First-principles data

HfTa2Nb4N7 (No. 12) / SevenNet-0 (machine-learned potential) / lowest zone-center optical phonon frequency (negative if imaginary): 71.37 cm^-1
rock-salt cadmium(II) telluride / PBE+D4 / mean atomic volume: 27.8 Å³ per atom; vs expt.: CdTe (F-43m): volume 34.01 Å³/atom (diffraction)
wurtzite magnesium monosulfide / PET-OMAD-S (machine-learned potential) / mean atomic volume: 22.5 Å³ per atom; vs expt.: MgS (Fm-3m): volume 17.61 Å³/atom (diffraction)
NiBi2 (C2/m), -0.8% biaxial strain in the (001) plane / DFT-PBE / longest center-to-vertex distance in the Ni coordination polyhedron: 2.943 Å / lattice strain perpendicular to the (001) planes: 0.673 %
Nd2PtO4 (No. 65), using the Nd2NiO4 cell parameters / hybrid DFT (HSE06) / maximum atom-resolved spin moment: 2.817 μ_B
K2ZnZrO4 (No. 216) / PBEsol+U / computed smallest direct gap: 2.204 eV
Li2HOCl (No. 62) / LAK (remark: doubtful) / directional harmonic mean hole mass ⟨1/mh*⟩⁻¹: 3.961 m_e
ordered Hf0.5Zr0.5S2 (No. 10) / PBE+D3(BJ) / mean atomic volume: 21.7 Å³ per atom
Cu (Fm-3m) / DFT (LDA) / density: 9.613 g/cm^3 / average nearest-neighbor distance: 2.495 Å / lattice constant a: 3.528 Å / ⟨dNN⟩ (Cu site, 12-fold coordination): 2.495 Å; vs expt.: density 8.96 g/cm³ (fc cubic, 293 K), a = 3.61 Å (cubic)
Al6P2NAs3 (P31m) / HSE06+D3(BJ) / computed Eg: 1.46 eV
Mo2S3Se (R3m), -2% biaxial strain in the (0001) plane / PBE+D3(BJ) / mean atomic volume: 17.2 Å³ per atom
wurtzite magnesium telluride, ε_biax = +1.5% in the (10-10) plane / GW (G0W0@PBE) / computed Eg: 3.55 eV; vs expt.: unstrained MgTe (β, wurtzite, P63mc): band gap 3.49 eV (direct)
magnesium titanium trioxide (No. 140) / hybrid DFT (HSE06) / computed Eg: 3.59 eV; vs expt.: MgTiO3 (geikielite, R-3): band gap 3.7 eV
rock-salt zirconium(IV) carbide / DFT-PBE / compression modulus: 223 GPa; vs expt.: bulk modulus 206 GPa (298 K)
WMoS2Se2 (P3m1) / r2SCAN+rVV10 (remark: doubtful: it includes the strain energy of another functional's geometry) / formation energy per atom: -0.83 eV per atom
molybdenum(IV) selenide, two-dimensional crystal / DFT-PBE / VBM depth below vacuum: 5.31 eV